First-principles data

Within PET-OMat-S (machine-learned potential), GaCdSbSe [#160] is found to have a lowest ω$_{opt}$(Γ) (< 0 if imaginary) of 36.73 cm⁻¹.
SnHgCuAgS$_4$ [#82] was studied in DFT-HSE06, where its computed VBM–CBM gap equals 0.8 eV.
Within DFT-PBEsol, GaAl$_3$Hg$_4$Co$_4$Rh$_4$ [#215] (at a pressure of 1.5 GPa) is found to have a cell volume per atom of 14 A^3/atom.
Within DFT-PBEsol, cubic BaSi$_2$ (ε$_{biax}$ = +1.5% in the (001) plane, all other strains zero) (remark: without LO-TO splitting) is found to have a highest phonon wavenumber at q = 0 (without LO–TO splitting) of 350 cm⁻¹. Experimentally, BaSi2 (orthorhombic, Pnma) has a highest zone-centre phonon of 486 cm⁻¹ (film, Raman microscopy).
Within LAK, SnAl$_2$BaO$_6$ [#123] is found to have a cell volume per atom of 11 A^3/atom.
AlRhTa$_4$ [#97] was studied in MACE-MPA-0 (machine-learned potential), where its formation energy equals -0.2 eV per atom.
21R-SiC [R3m] (-3% uniaxial strain along [1-100]) was studied in DFT-PBEsol, where its E(ε) − E(0) equals 13.85 meV per atom and its applied uniaxial stress (σ > 0 for tension) equals -14.24 GPa.
SrNiO2 [P4/mmm] was studied in optB88-vdW, where its net magnetization equals 0.1 Bohr magnetons per atom.
Within PET-OMAD-S (machine-learned potential), TaGeW$_2$Si$_2$ [#38] is found to have a cell volume per atom of 15 A^3/atom.
Ni$_2$F$_5$ [#15] was studied in DFT-PBEsol, where its net magnetization equals 0.4 Bohr magnetons per atom.
Within DFT-r2SCAN, HfCu$_2$P$_2$ [#164] (-0.5% biaxial strain parallel to (0001)) is found to have a computed VBM–CBM gap of 0.0 eV.
Zn$_2$Ba$_2$Ge [#15] was studied in DFT-PBEsol (remark: without LO-TO splitting), where its highest phonon wavenumber at q = 0 (without LO–TO splitting) equals 172 cm⁻¹.
Within DFT-r2SCAN, In4Ga2AlAs7 [C2] (+1.6% biaxial strain in the (001) plane, other dimensions held) is found to have an E(ε) − E(0) of 5.930 meV per atom and an average in-plane stress (σ$_{xx}$ + σ$_{yy}$)/2 (tensile > 0) of 2.259 GPa.
AgH$_2$OCl [#51] was studied in DFT-PBEsol, where its formation energy equals -0.8 eV per atom.
Within DFT (LDA), C8H4As2 [P21/c] is found to have a hole effective mass m$_h$* harmonically averaged over directions of 1.703 m₀.
Within DFT-r2SCAN, Pb$_2$Cd$_2$SeTe$_3$ [#42] (remark: doubtful) is found to have a hole effective mass m$_h$* harmonically averaged over directions of 0.557 m₀.
In$_3$Pu [#123] was studied in DFT-r2SCAN (remark: not the ground state), where its density of states within about 0.4 eV of the Fermi energy equals 0.910 states/eV per atom and its maximum local spin moment equals 5.228 Bohr magnetons.
Within DFT-r2SCAN, BiNa$_2$Rb [#59] is found to have an isotropic shear modulus μ (Hill approximation) of 7.00 GPa, an isotropic Young's modulus in the Voigt–Reuss–Hill (VRH) scheme of 17.55 GPa, an energy relative to the Fm$\bar{3}$m phase of 0.92 meV per atom, a Poisson's ratio (Voigt–Reuss–Hill average) of 0.254 and a v$_L$ (polycrystal) of 2.402 km s⁻¹.
Zr$_3$N$_2$ [#167] was studied in DFT (LDA), where its density of states within about 0.2 eV of the Fermi energy equals 0.460 states/eV per atom.
Within DFT-HSE06, NiPt$_4$Fe$_5$ [#123] (+0.75% [001] uniaxial strain) is found to have a density of states within about 0.2 eV of the Fermi energy of 0.358 states/eV per atom, a spin polarization near E$_F$ of -41.86 %, a maximum local spin moment of 3.530 Bohr magnetons and an applied uniaxial stress (σ > 0 for tension) of 1.450 GPa.
WCa$_3$O$_6$ [#14] (+2.4% uniaxial deformation along [100], cell otherwise fixed) was studied in DFT-r2SCAN, where its mean nearest-neighbor separation equals 2.059 Å, its shortest W nearest-neighbour distance equals 1.931 Å and its first-shell W bond distance (max.) equals 1.948 Å.
Within DFT-r2SCAN, La6AgAuO12 [C2/m] (-4.5% biaxial strain in the (001) plane) is found to have an E(ε) − E(0) of 55.12 meV per atom and an average in-plane stress (σ$_{xx}$ + σ$_{yy}$)/2 (tensile > 0) of -12.93 GPa.
Within DFT-r2SCAN, LaYScAlO6 [R3] (-1.5% uniaxial strain along [11-20], other dimensions held) is found to have a computed E$_g$ (direct) of 4.948 eV.
C$_4$H$_{10}$N$_4$S$_2$ [#2] (at a pressure of 4 GPa) was studied in r²SCAN+D3(BJ) (remark: doubtful: the cell isn't fully relaxed), where its computed E$_g$ (direct) equals 3.584 eV.
CoC4N2H4Br2 [Cmmm] was studied in SCAN+rVV10, where its cell volume per atom equals 12 A^3/atom.
Sr4Zn8SnGeSi6 [I-42m] (at 2.5 GPa) was studied in MS-B86bl, where its computed VBM–CBM gap equals 0.0 eV.
Cu$_2$I$_4$BrCl [#6] was studied in DFT (LDA), where its computed VBM–CBM gap equals 0.5 eV.
Sn$_3$Np [#123] (+1% biaxial strain parallel to (100)) was studied in DFT-PBEsol, where its density of states within about 0.4 eV of the Fermi energy equals 1.782 states/eV per atom, its maximum local spin moment equals 3.679 Bohr magnetons, its E(ε) − E(0) equals 1.474 meV per atom and its average in-plane stress (σ$_{xx}$ + σ$_{yy}$)/2 (tensile > 0) equals 1.060 GPa. In the lab, unstrained Sn3Np (Pm-3m) shows an ordered moment of 0.28 μB (for Np).
Within SCAN+rVV10, Sn3Si4C3 [R3m] (remark: doubtful) is found to have a density of states within about 0.2 eV of the Fermi energy of 0.138 states/eV per atom.
Within SevenNet-0 (machine-learned potential), SnZn$_2$Ba$_2$ [#15] is found to have a lowest ω$_{opt}$(Γ) (< 0 if imaginary) of 18.71 cm⁻¹.
W$_2$ZrSe$_8$ [#164] was studied in DFT (LDA), where its hole effective mass m$_h$* harmonically averaged over directions equals 0.551 m₀.
Within HSE06+D3, Sc$_6$SnTe$_{10}$ [#166] (+3% biaxial strain parallel to (0001)) is found to have a computed E$_g$ (direct) of 1.355 eV, an E(ε) − E(0) of 13.58 meV per atom and an average in-plane stress (σ$_{xx}$ + σ$_{yy}$)/2 (tensile > 0) of 2.286 GPa.